Calculations on Ga2Al3Sb4As (R3m) with DFT (LDA) (remark: doubtful: it includes the strain energy of another functional's geometry) yield a formation energy from the elements of -0.15 eV per atom. With SevenNet-0 (machine-learned potential), we obtain for Fe3GeZr2 (P6_3/mmc) (uniaxial strain ∥ [0001]: +1%) an energy difference ΔE with respect to the unstrained lattice of 0.736 meV/atom and an axial stress under uniaxial loading (tensile positive) of 1.567 GPa. Calculations on PbSi5Ge5C (Cm) with GFN1-xTB (tight binding) yield a lowest ω_opt(Γ) (< 0 if imaginary) of 50.65 cm⁻¹. Calculations on CaSrTi2O6 (P4/mmm) with DFT-PBEsol yield an atomic volume of 11.6 Å^3/atom. With PBE0@PBE, we obtain for Ruddlesden-Popper Ba2O4Sn ((110) plane strained biaxially by +1.5%) a calculated minimum direct energy gap of 5.247 eV. Calculations on Ge5Pb3 (Pm) with PET-OMat-S (machine-learned potential) yield a modulus of rigidity (Hill average) of 20.00 GPa, a polycrystalline Young's modulus (Hill) of 51.54 GPa, a νH of 0.289, a vL (polycrystal) of 3.195 km s⁻¹, a transverse wave speed cT in a polycrystalline solid of 1.741 km s⁻¹ and an elastic-constant Debye temperature TD of 184.1 K. With rVV10, we obtain for ClIIn2 (Amm2) (+3.6% equibiaxial strain in (001), other strain components zero) an electron band mass of 0.30 m₀. Calculations on GeO4Sn (R-3m) with DFT-PBEsol yield a formation energy from the elements of -1.41 eV per atom. With DFT-PBE, we obtain for Ta3Mn2B (P4132) a total magnetic moment per atom of 0.00 μ_B/atom. Calculations on NbO4Ti (P-4m2) (under 6 GPa) with PW91 yield a total magnetic moment per atom of 0.15 μ_B/atom. With MACE-MPA-0 (machine-learned potential), we obtain for Fe3LaSi2 (P6/mmm) an atomic volume of 15.0 Å^3/atom. With DFT (LDA), we obtain for Cu2InAlSe4 (P-3m1) (+1.5% uniaxial strain along [11-20]) an atomic volume of 23.4 Å^3/atom. Calculations on HfSTe (P3m1) with rev-vdW-DF2 yield a density of 7.196 g/cm3, an average distance from each atom to its closest neighbor of 2.714 angstrom, a lattice parameter a of 3.743 angstrom, a c-axis length of 12.87 angstrom and an average nearest-neighbor distance at the 6-coordinate Hf site of 2.715 angstrom. With PET-OMAD-S+D3(BJ) (machine-learned potential), we obtain for willemite-II N4Si3 (I-43d) (-4.5% equibiaxial strain in (110), other strain components zero) an energy difference ΔE with respect to the unstrained lattice of 82.25 meV/atom and a mean biaxial stress (tension positive) of -33.62 GPa. With DFT-r2SCAN, we obtain for Bi2Th (P4/nmm) a formation energy from the elements of -0.67 eV per atom. With HSE06@PBE, we obtain for InGa3Al2N6 (Cm) (+2% uniaxial strain along [010], other dimensions held) a calculated E_gap of 2.96 eV. Calculations on a 2D sheet of AlBrCuP (strained -0.5% along both in-plane axes) with DFT (LDA) yield an energy difference ΔE with respect to the unstrained lattice of 0.254 meV/atom and an avg. in-plane σ2D (tension > 0) of -0.265 N/m. As measured, LaNbO4 (monoclinic fergusonite, C2/c) has a band gap of 4.35 eV (powder, UV-vis diffuse reflectance). With WC, we obtain for LaNbO4 (P-4m2) a calculated minimum direct energy gap of 2.060 eV. Calculations on CHfNNb (P4/mmm) with MACE-MPA-0 (machine-learned potential) yield a C44 of 123.3 GPa, a νH of 0.272, a vL (polycrystal) of 7.026 km s⁻¹, a transverse wave speed cT in a polycrystalline solid of 3.934 km s⁻¹ and an elastic-constant Debye temperature TD of 577.3 K. Calculations on MoO6Te (P4/mbm) with DFT-PBEsol yield a calculated E_gap of 0.28 eV. With PBEsol+D3(BJ), we obtain for PbSnI6 (R3) a formation energy from the elements of -0.86 eV per atom. Calculations on Ge2N4Si (Cc) (uniaxial strain ∥ [010]: -1%) with DFT-PBEsol yield an atomic volume of 10.7 Å^3/atom. With DFT-HSE06, we obtain for CdHgSeTe (P3m1) (uniaxial strain ∥ [0001]: -1.5%) a calculated minimum direct energy gap of 0.304 eV. Calculations on Br3Cl3Cs2Zn2 (P-6m2) ((10-10) plane strained biaxially by +2.4%) with PET-OMat-S (machine-learned potential) yield an energy difference ΔE with respect to the unstrained lattice of 3.462 meV/atom and a mean biaxial stress (tension positive) of 0.693 GPa. Calculations on SiSn9 (R3m) with DFT-PBEsol yield a density of 5.469 g/cm3, an average distance from each atom to its closest neighbor of 2.757 angstrom, a lattice parameter a of 4.547 angstrom, a c-axis length of 55.79 angstrom and an average nearest-neighbor distance at the 4-coordinate Sn site of 2.797 angstrom. With GFN1-xTB (tight binding), we obtain for In6SbAs2P3 (P31m) (+1% biaxial strain in the (0001) plane) (remark: without LO-TO splitting) a highest optical phonon frequency at Γ of 323 cm⁻¹. Calculations on θ-CuGa2 (P4/mmm) (+3% biaxial strain in the (001) plane) with DFT (LDA) (remark: doubtful) yield a mean carrier speed at the Fermi energy of 10.68 10⁵ m/s and an energy difference ΔE with respect to the unstrained lattice of 11.02 meV/atom. With PET-OMAD-S (machine-learned potential), we obtain for Sr5Bi3 (P63/mcm) (+1.5% uniaxial strain along [1-100]) an atomic volume of 37.5 Å^3/atom. Calculations on LaNaO6Ru2 (I-42m) (+1.6% equibiaxial strain in (001), other strain components zero) with DFT-PBE (remark: doubtful) yield an electronic density of states near the Fermi level (within about 0.2 eV) of 0.431 states/eV per atom and a spin polarization ratio near the Fermi energy of -57.62 %. With PET-OMat-S (machine-learned potential), we obtain for Sn5C3Ge2 (Imm2) an incompressibility of 75 GPa. With GLLB-SC, we obtain for rock-salt SrSe (Fm-3m) (+2% biaxial strain in the (001) plane) (remark: doubtful) an electron band mass of 0.42 m₀. Calculations on Li2MnO2 (P-3m1) (+1% uniaxial strain along [0001]) with DFT-PBEsol yield a ⟨ε⊥⟩ of -0.246 %.